## barium zinc tungstate (Ba2ZnWO6) (No. 225)
GGA-PBE results
unit cell dimension a: 8.200 Å
experiment: a = 8.122 Å (experimental value quoted from Iwakura et al.)

## brucite MDH
r²SCAN+D3 results
remark: without LO-TO splitting
highest Γ-point phonon frequency: 3839 cm-1
experiment: highest zone-centre phonon = 3697 cm⁻¹ (brucite, powder, FTIR)

## NbAu2 (No. 191)
HSE06 hybrid DFT results
unit cell dimension a: 4.648 Å
lattice parameter c: 2.744 Å
experiment: a = 4.61, c = 2.72 Å (diffraction)

## chalcopyrite ZnGeAs2 (I-42d)
PBE0 results
C33: 110 GPa
C44: 57.1 GPa
C66: 55.4 GPa

## KSi2P3 (No. 15)
PBE0 results
unit cell dimension a: 10.163 Å
length of lattice vector b: 10.163 Å
lattice parameter c: 21.225 Å
interaxial angle β: 96.88 °

## inverse spinel magnesium thioindate (No. 74)
r²SCAN+D3 results
volume: 21.9 Å³/atom
experiment: MgIn2S4 (Fd-3m): volume = 21.80 Å³/atom (diffraction)

## rock-salt nickel monoxide
HSEsol results
remark: in its own antiferromagnetic order
magnetic moment: 0.00 μ_B/atom

## thorium oxide telluride (ThOTe) (No. 129)
r2SCAN meta-GGA results
remark: it relaxed far from the starting structure
volume: 24.4 Å³/atom
experiment: volume = 21.47 Å³/atom (diffraction)

## Li2MoO4 (R-3)
HSEsol results
volume: 13.2 Å³/atom
experiment: volume = 13.49 Å³/atom (150 K, diffraction)

## rock-salt magnesium monoxide
r2SCAN meta-GGA results
cohesive energy per atom: 5.26 eV/atom
experiment: cohesive energy = 1000 kJ/mol

## scheelite calcium wolframate, r2SCAN-optimized structure
G0W0 from r²SCAN results
calculated smallest valence-to-conduction band separation at the same k-point: 6.65 eV

## HoPt2 (Fd-3m)
GGA-PBEsol results
unit cell dimension a: 7.566 Å
experiment: a = 7.591 Å (diffraction)

## farringtonite (tribasic magnesium phosphate)
r2SCAN meta-GGA results
heat of formation: -2.85 eV/atom
experiment: formation enthalpy = -3780 kJ/mol (powder, 298 K, tabulated thermochemical value)

## RbAuI3 (C2/m)
vdW-DF-cx results
heat of formation: -0.65 eV/atom

## 1T-titanium(IV) selenide (No. 164)
SCAN results
remark: without LO-TO splitting
highest Γ-point phonon frequency: 299 cm-1

## schafarzikite (FeSb2O4)
GGA-PBEsol results
remark: the same as without the splitting, since it is a metal in PBEsol
highest phonon frequency as q → 0 including the nonanalytic term: 659 cm-1

## lillianite (Pb3Bi2S6)
vdW-DF-cx results
effective isotropic shear modulus μ: 20.3 GPa
polycrystalline Young's modulus E: 54.4 GPa
polycrystalline Poisson's ratio ν: 0.338
C11: 97.3 GPa
C12: 43.8 GPa
C13: 34.1 GPa

## perite (PbBiO2Cl), r2SCAN-optimized structure
PBEsol-1/2 results
calculated smallest valence-to-conduction band separation at the same k-point: 3.61 eV
experiment: optical gap = 2.45 eV (at an unstated temperature, by diffuse reflectance, on a powder)

## MnP-type rhodium monogermanide
GGA-PBE results
unit cell dimension a: 5.720 Å
length of lattice vector b: 3.334 Å
lattice parameter c: 6.496 Å
experiment: a = 5.704, b = 3.215, c = 6.504 Å (orthorhombic MnP-type, Pnma setting, single crystal X-ray diffraction, on the paper's own axes)

## ceria (cerium(IV) oxide)
revPBE results
volume: 13.8 Å³/atom
experiment: volume = 13.18 Å³/atom (298 K, diffraction)

## Cu6Sn5 (C2/c)
revPBE results
compression modulus: 74 GPa
experiment: bulk modulus = 84.4 GPa (ultrasonic pulse-echo)

## Au2HfAl (No. 225)
r²SCAN-L results
heat of formation: -0.42 eV/atom

## Ca2Fe2O5 (Pnma)
HSE06+D3 results
C33: 241 GPa
C44: 72.3 GPa
C66: 69.0 GPa

## beta-gallium monosulfide
vdW-DF3-opt2 results
unit cell dimension a: 3.604 Å
lattice parameter c: 15.479 Å
experiment: a = 3.585 Å (GaS type)

## ZB indium monophosphide
DFT-LDA results
total (electronic + ionic) dielectric constant: 14.3
experiment: static permittivity = 12.56 (300 K)

## GdFeO3 (Pnma)
LDA, under hydrostatic pressure results
compression modulus: 236 GPa
experiment: bulk modulus = 182.9 GPa (orthorhombic perovskite, single crystal, high-pressure single-crystal X-ray diffraction)

## Ag2In2GeSe6 (Cc), on the r2SCAN+rVV10 structure
DD-RSH-CAM with spin-orbit coupling results
calculated smallest valence-to-conduction band separation at the same k-point: 1.70 eV
experiment: optical gap = 1.59 eV (single crystal, 200 K)

## skutterudite rhodium triantimonide
r²SCAN+rVV10 results
cohesive energy per atom: 3.99 eV/atom

## C15 ZrFe2
DFT-LDA results
μ_spin(Zr): 0.11 Bohr magnetons
μ_spin(Fe): 1.21 Bohr magnetons
experiment: ordered moment = 0.32 μB (for Zr, opposite to the moments of iron, at 4.2 K, by polarised neutron diffraction, on a single crystal), ordered moment = 1.56 μB (MgCu2 type, for Fe)

## BaSn5 (No. 191)
r2SCAN meta-GGA results
unit cell dimension a: 5.414 Å
lattice parameter c: 7.216 Å
experiment: a = 5.37, c = 7.097 Å (hexagonal, single crystal, 300 K, single-crystal X-ray diffraction)

## europium oxysulfate (Eu2O2(SO4)) (No. 15)
B3LYP results
μ_spin(Eu): 5.89 Bohr magnetons
μ_spin(O): 0.05 Bohr magnetons

## columbite-type nickel(II) niobate
BLYP results
magnetic moment: 0.22 μ_B/atom